When the (110) surface of Sr (Fm-3m) (another cut) is calculated with r2SCAN, the E_vac − EF is 2.6 eV. In experiments on Sr (fcc, Fm-3m), the work function is 2.59 eV. We ran our DFT code (PBEsol) on SiC: 4H-SiC with 3 C added and 1 Si removed, structure 3c0856 and found that its total energy change from the initial state is -2.78 eV. We ran r2SCAN on a BaPaO3(110) slab (Pm-3m) and found that its IP is 2.7 eV. We ran r2SCAN on MgPd2Sn (P4/mmm) and found that its formation enthalpy is -0.6 eV/atom. We ran effective-mass theory with HSE06 parameters and dopant level on InP containing 1.8×10¹⁴ Mg atoms/cm³ and strained by −0.165% (remark: the next with an even envelope) and found that its energy separation to the next level is 6.70 meV. When PbZrMo2S6 (P6_3/mcm) is calculated with r2SCAN, the mean surface energy of the equilibrium morphology is 0.49 J m⁻², the fraction of the Wulff shape covered by the predominant {hkl} family is 57 %, the flatness of the Wulff polyhedron is 3.68, the elongation of the equilibrium crystal shape is 1, the equilibrium crystal shape (ECS) sphericity Ψ is 0.71 and the formation energy of a 5 nm nanoparticle is -0.993 eV/atom. When defect chalcopyrite MgGa2Se4 is calculated with HSE06+D3, the computed min. direct gap is 3.06 eV, the calculated density is 4.70 g cm⁻³ and the formation energy ΔEcp relative to the most competing phases is 9 meV per atom. Experimentally, it has a band gap of 2.96 eV (defect chalcopyrite-like, tetragonal, powder, 300 K, UV-Vis-NIR diffuse reflectance). We ran r2SCAN on a LaF3(0001) slab (P6_3/mmc) and found that its IP is 8.8 eV. As measured, LaF3 (P-3c1) has an ionisation energy of 11.7 eV (film, ultraviolet photoemission threshold). When aluminum ejected from its lattice site in GaAs under an applied strain of +2% is calculated with PBEsol Born-Oppenheimer dynamics with relativistic knock-on kinematics, the threshold electron energy for displacement is 81.4 keV. We ran HSE06 on ScGeO2N (C2/m) and found that its volume is 12 Å³/atom. When Si, doped with 10^19 cm⁻³ Ga, grown at 1000 °C is calculated with VASP (PBEsol) (remark: in holes, at the solubility limit), the base-10 logarithm of the doping limit per cm³ is 20.06. When KNaCa2H6 (Pmc2_1) is calculated with r2SCAN, the calculated density is 1.52 g cm⁻³, the formation energy ΔEcp relative to the most competing phases is 73 meV per atom and the E_coh per atom is 2.46 eV/atom. When Hf2NbMo2C4 (C2/m) is calculated with PBEsol, the calculated density is 10.43 g cm⁻³ and the DOS(EF) is 0.39 per eV per atom. When BaZn2F6 (P-31m) is calculated with r2SCAN, the volume is 15 Å³/atom. When ZnAl2Te4 (I-42m) is calculated with HSE06+D3, the formation enthalpy is -0.5 eV/atom. When ⅔ CN + ⅓ CH3 on the Si face of 3C-SiC(111) is calculated with VASP (PBE), the E_graft is 0.455 eV per site, the ionization potential (IP) is 8.97 eV and the χ is 7.62 eV.